Computed values

Ag2FeSnS4 (Fmm2) | PBEsol | volume per atom 21.8 Å^3/atom [expt.: Ag2FeSnS4 (I-42m): volume = 22.57 Å³/atom (diffraction)]
Ga₄N₂PAs (I4̄2m, no. 121) | PET-OMat-S (machine-learned potential) | volume per atom 16.5 Å^3/atom